GGA-PBEsol gives Fe$_2$MnNi$_3$ in C2/m (ε$_{biax}$ = -0.5% in the (100) plane) a cell length a of 10.54 Å, a unit-cell edge length b of 3.480 Å, a lattice parameter c of 7.843 Å, a ρ$_{calc}$ of 8.821 g/cm3, a mean nearest-neighbour distance of 2.448 Å and a minimum first-shell distance around Fe of 2.421 Å.
GGA-PBE predicts that AgSn3 in Pm-3m has a cell length a of 4.670 Å, a ρ$_{calc}$ of 7.566 g/cm3, a mean nearest-neighbour distance of 3.302 Å, a minimum first-shell distance around Sn of 3.302 Å and a maximum first-shell bond length around tin of 3.302 Å.
GGA-PBEsol gives Cu$_6$Ir$_3$Pt in P$\bar{6}$m2 (ε$_{biax}$ = -1.2% in the (0001) plane) a cell length a of 2.616 Å, a lattice parameter c of 21.39 Å, a ρ$_{calc}$ of 15.10 g/cm3, a mean nearest-neighbour distance of 2.554 Å, a minimum first-shell distance around Cu of 2.512 Å and a maximum first-shell bond length around copper of 2.640 Å.
Measurements on unstrained HfO3Sr (orthorhombic perovskite, Pnma) find a density of 7.6 g/cm³. GGA-PBEsol predicts that HfO$_3$Sr in Imma (-0.5% [100] uniaxial strain) has a cell length a of 5.727 Å, a unit-cell edge length b of 8.092 Å, a lattice parameter c of 5.787 Å, a ρ$_{calc}$ of 7.779 g/cm3, a mean nearest-neighbour distance of 2.152 Å and a minimum first-shell distance around Sr of 2.499 Å.
GGA-PBE gives Ba$_3$O$_9$SnTi$_2$ in Cmmm a cell length a of 5.770 Å, a unit-cell edge length b of 17.31 Å, a lattice parameter c of 4.096 Å, a ρ$_{calc}$ of 6.255 g/cm3, a mean nearest-neighbour distance of 2.175 Å and a minimum first-shell distance around O of 1.984 Å.
In the lab, CrPO4 (Cmcm) shows a = 5.165, b = 7.75, c = 6.131 Å (on the paper's own axes). r2SCAN meta-GGA predicts that beta-CrPO4 in Cmcm (+3% biaxial strain in the (001) plane) (remark: not the ground state) has a cell length a of 5.325 Å, a unit-cell edge length b of 8.009 Å, a lattice parameter c of 6.005 Å, a ρ$_{calc}$ of 3.812 g/cm3, a mean nearest-neighbour distance of 1.610 Å and a minimum first-shell distance around P of 1.507 Å.
GGA-PBE predicts that tetragonal Ruddlesden-Popper Hf$_2$O$_7$Sr$_3$ in I4/mmm (+2.4% [110] uniaxial strain) has a cell length a of 4.163 Å, a lattice parameter c of 20.94 Å, a ρ$_{calc}$ of 6.701 g/cm3, a mean nearest-neighbour distance of 2.201 Å, a minimum first-shell distance around Hf of 2.069 Å and a maximum first-shell bond length around hafnium of 2.087 Å.
GGA-PBEsol predicts that CSi$_7$ in R3 (ε$_{biax}$ = +0.8% in the (0001) plane) has a cell length a of 8.821 Å, a lattice parameter c of 5.605 Å, a ρ$_{calc}$ of 2.751 g/cm3, a mean nearest-neighbour distance of 2.087 Å, a minimum first-shell distance around C of 1.906 Å and a maximum first-shell bond length around carbon of 1.991 Å.
GGA-PBEsol gives GeO$_4$Sn in Cmmm (ε$_{biax}$ = -0.75% in the (001) plane) a cell length a of 6.402 Å, a unit-cell edge length b of 6.513 Å, a lattice parameter c of 3.077 Å, a ρ$_{calc}$ of 6.610 g/cm3, a mean nearest-neighbour distance of 1.922 Å and a minimum first-shell distance around O of 1.868 Å.
GGA-PBE gives As$_3$LaMn$_5$ in Cmcm a cell length a of 3.781 Å, a unit-cell edge length b of 12.50 Å and a lattice parameter c of 12.05 Å.
GGA-PBEsol predicts that LaNaO$_6$Zr$_2$ in Imm2 (ε$_{biax}$ = +1.2% in the (001) plane) has a cell length a of 5.851 Å, a unit-cell edge length b of 8.153 Å, a lattice parameter c of 5.677 Å, a ρ$_{calc}$ of 5.399 g/cm3, a mean nearest-neighbour distance of 2.144 Å and a minimum first-shell distance around La of 2.348 Å.
GGA-PBEsol predicts that B$_2$CoNi in Amm2 (ε$_{biax}$ = +3% in the (001) plane) has a cell length a of 3.062 Å, a unit-cell edge length b of 2.961 Å, a lattice parameter c of 7.054 Å, a ρ$_{calc}$ of 7.231 g/cm3, a mean nearest-neighbour distance of 1.922 Å and a minimum first-shell distance around B of 1.819 Å.
PBE+U gives double perovskite Gd$_2$IrO$_6$Zn a cell length a of 5.402 Å, a unit-cell edge length b of 5.835 Å, a lattice parameter c of 9.419 Å and a lattice parameter β (conventional cell) of 124.7 °.
Experimentally, MnNi (Pm-3m) has a = 2.97 Å (β, cubic, powder, precipitate isolated from aged Fe-Ni-Mn martensite, X-ray diffraction). GGA-PBEsol predicts that β-MnNi has a cell length a of 2.869 Å, a ρ$_{calc}$ of 7.989 g/cm3 and a mean nearest-neighbour distance of 2.485 Å.
In experiments on unstrained Sb (R-3m), the density is 6.69 g/cm³ (300 K). In experiments on unstrained Sb (rhombohedral, R-3m), a = 4.308 Å (hexagonal axes). GGA-PBEsol gives rhombohedral Sb in R-3m (+2.25% biaxial strain in the (0001) plane) a cell length a of 4.422 Å, a lattice parameter c of 10.78 Å, a ρ$_{calc}$ of 6.645 g/cm3, a mean nearest-neighbour distance of 2.960 Å, a minimum first-shell distance around Sb of 2.960 Å and a maximum first-shell bond length around antimony of 3.303 Å.
GGA-PBE gives NiPd in Pmmn (ferromagnetically ordered) a cell length a of 2.703 Å, a unit-cell edge length b of 3.643 Å, a lattice parameter c of 5.408 Å, a ρ$_{calc}$ of 10.30 g/cm3 and a mean nearest-neighbour distance of 2.549 Å.